Crystal  Symmetry  Case  Method  Remark  Result  lab value
Mn2B3  Cmcm  -  r2SCAN  -  density 5.79 g/cm3; formation energy with respect to competing phases 36 meV/atom; E_coh per atom 5.36 eV/atom; total DOS at the Fermi energy 0.43 per eV per atom  -
Ti3SnN2  P63/mmc  (10-10) surface  r2SCAN  -  workfunction 3.4 eV  -
CoSn-type PtTl  -  -  RPBE  on (0001)  E_pzc from RPBE -1.26 V; areal double-layer capacitance C_dl from DFT-RPBE 19.5 μF/cm²  -
BiIrO4  P21/c  (100) face  r2SCAN  -  specific surface energy 0.5 J m⁻²  -
Cu2InAlTeS3  P1  -  HSE06  -  hole Fermi surface complexity factor (HSE06) 1.2; minimum effective mass of holes over all directions at the HSE06 level 0.44 m₀; largest eigenvalue of the HSE06 hole effective mass tensor 2.44 m₀; minimum same-k energy spacing between the topmost valence band and the next near the valence band maximum in HSE06 0.02 eV; assured hole Fermi surface complexity factor (HSE06) 1.2; assured valence-band density of states effective mass at the HSE06 level 0.92 m₀  -
K2MnO3  Cmcm  -  r2SCAN  -  total magnetic moment per atom 0.0 μ_B/atom  -
MgNi3O4  Pm-3m  (100) surface, against: GaAs  HSE06, as a correction to r2SCAN+U  from the mean of two faces 0.4 eV apart  HSE06 ionisation potential (IP) 5.76 eV; depth of the HSE06 conduction band minimum below the vacuum level 1.09 eV  -
PrNiIn  P-62m  (11-21) face  r2SCAN  -  r²SCAN adsorption energy E_ads of molecularly adsorbed H2S -0.83 eV  -
RhPtBe2  Fm-3m  (100) face  r2SCAN  -  specific surface energy 2.5 J m⁻²  -
shimazakiite-4O (Ca2B2O5)  -  -  r2SCAN  -  mean atomic volume 12 Å^3/atom  volume 12.08 Å³/atom (diffraction)
Er2TeS  R3m  -  r2SCAN+rVV10  -  shear modulus 54 GPa; elastic modulus 135 GPa  -
Zr4O  R-3  (2-1-16) face  r2SCAN  -  workfunction 3.7 eV  -